{"compound": "orthorhombic Y₂InN₃", "space_group": "Immm, no. 71", "method": "GGA-PBE", "bulk modulus B [GPa]": 155}
{"compound": "rhombohedral aluminum carbide", "system": "(0001) in-plane biaxial strain of +1.6%", "method": "HSE06@PBE", "theoretical min. direct gap [eV]": 2.955}
{"compound": "orthorhombic lead titanate (PbTiO₃)", "space_group": "Amm2, no. 38", "method": "GGA-PBE", "formation enthalpy [eV per atom]": -2.29, "experimental value": "PbTiO3 (P4mm): formation enthalpy -1194 kJ/mol (298 K, Kubaschewski's thermochemical tables)"}
{"compound": "cubic gold (Au)", "space_group": "Fm-3m, no. 225", "method": "GGA-PBE", "volume [Å^3/atom]": 18.3, "experimental value": "volume 16.96 Å³/atom (diffraction)"}
{"compound": "theta-alumina", "space_group": "C2/m, no. 12", "system": "uniaxially strained by -0.5% along [010]", "method": "PBE0", "theoretical min. direct gap [eV]": 7.340, "experimental value": "unstrained Al2O3 (α (sapphire), R-3c): band gap 8.8 eV"}
{"compound": "BiAs₅Se₂Te₇", "system": "2D form", "method": "r²SCAN", "m_e* [m₀]": 0.15}
{"compound": "hexagonal WMo₃Te₈", "space_group": "P-6m2, no. 187", "method": "rev-vdW-DF2", "mass density [g cm⁻³]": 8.130, "mean NN distance [angstrom]": 2.733, "a-axis lattice constant [angstrom]": 3.535, "lattice parameter c [angstrom]": 28.17, "mean distance d_avg of the 3 nearest atoms from the Te site [angstrom]": 2.733}
{"compound": "trigonal Ga₂AlP₃", "space_group": "P3m1, no. 156", "system": "+2% biaxial strain in (0001), no Poisson relaxation", "method": "HSE06@PBE", "theoretical min. direct gap [eV]": 2.376}
{"compound": "alpha-beryllium bromide", "method": "MACE-MPA-0+D3(BJ) (machine-learned potential)", "lowest Γ-point phonon frequency excluding acoustic modes (imaginary reported as negative) [cm-1]": 51.39}
{"compound": "pyrite-type zinc diselenide", "system": "uniaxially strained by -2% along [110]", "method": "PET-OMat-S (machine-learned potential)", "volume [Å^3/atom]": 21.5}
{"compound": "MnTa2W2Cr", "space_group": "C2/m", "method": "GGA-PBEsol", "volume [Å^3/atom]": 15.1}
{"compound": "orthorhombic Ag₃Ga₃Sn₂", "space_group": "Pmm2, no. 25", "method": "GGA-PBE", "d_max from Sn to its first coordination shell [angstrom]": 3.565}
{"compound": "BaSnO2S", "space_group": "P4/mmm", "method": "PBE+D3(BJ)", "formation enthalpy [eV per atom]": -1.73}
{"compound": "triclinic Li₂MnVF₁₀", "space_group": "P-1, no. 2", "method": "r²SCAN", "largest local spin magnetic moment μ_spin [μB]": 2.870}
{"compound": "monoclinic HZO (HfZrO₄)", "space_group": "Pc, no. 7", "method": "GGA-PBEsol", "volume [Å^3/atom]": 11.1}
{"compound": "orthorhombic Al₄NAs₃", "space_group": "Cmmm, no. 65", "method": "GGA-PBE", "mass density [g cm⁻³]": 4.423, "mean NN distance [angstrom]": 2.320, "a-axis lattice constant [angstrom]": 7.221, "lattice constant b [angstrom]": 10.04, "lattice parameter c [angstrom]": 3.589, "mean distance d_avg of the 6 nearest atoms from the Al site [angstrom]": 2.552}
{"compound": "α-germanium nitride", "system": "P = 4 GPa", "method": "PET-MAD-S 1.6 (machine-learned potential)", "volume [Å^3/atom]": 12.1}
{"compound": "hexagonal LuGaO₃", "space_group": "P6₃/mmc, no. 194", "method": "MACE-MPA-0+D3(BJ) (machine-learned potential)", "remark": "without LO-TO splitting", "highest-frequency Γ mode without LO–TO splitting [cm-1]": 684}
{"compound": "Cr₃Se₄", "system": "2D form, uniaxial strain of +1% parallel to the shortest primitive vector", "method": "GGA-PBEsol", "mean NN distance [angstrom]": 2.497, "thickness between the outermost atoms [angstrom]": 8.993, "shortest bond length from Se to its first coordination sphere [angstrom]": 2.434, "d_max from Se to its first coordination shell [angstrom]": 2.681, "resulting in-plane strain in the transverse direction [%]": -0.282}
{"compound": "orthorhombic Er₃Mn₄Co₅Pb₆", "space_group": "Cmmm, no. 65", "method": "GGA-PBE", "formation enthalpy [eV per atom]": 0.24}
{"compound": "hexagonal Li₂MoNi₃O₈", "space_group": "P6₃mc, no. 186", "method": "r²SCAN", "net spin moment [μ_B/atom]": 0.29}
{"compound": "trigonal ScGe₂BiSe₅", "space_group": "P3m1, no. 156", "system": "(0001) in-plane biaxial strain of -1%", "method": "DFT-LDA", "remark": "doubtful: the average over energy may be far from the value at the Fermi level itself, and can even change the other way", "density of states N(E) averaged over approximately E_F ± 0.2 eV [states/eV per atom]": 0.235}
{"compound": "FeCoB2", "space_group": "Pmn21", "system": "-1.5% biaxial strain in the (010) plane", "method": "MACE-MPA-0 (machine-learned potential)", "energy difference ΔE with respect to the unstrained lattice [meV per atom]": 5.313, "mean in-plane stress σ_∥ (positive = tensile) [GPa]": -7.529}
{"compound": "orthorhombic Li₄V₃Zn₃O₁₂", "space_group": "F222, no. 22", "method": "PBE+U", "formation enthalpy [eV per atom]": -2.14}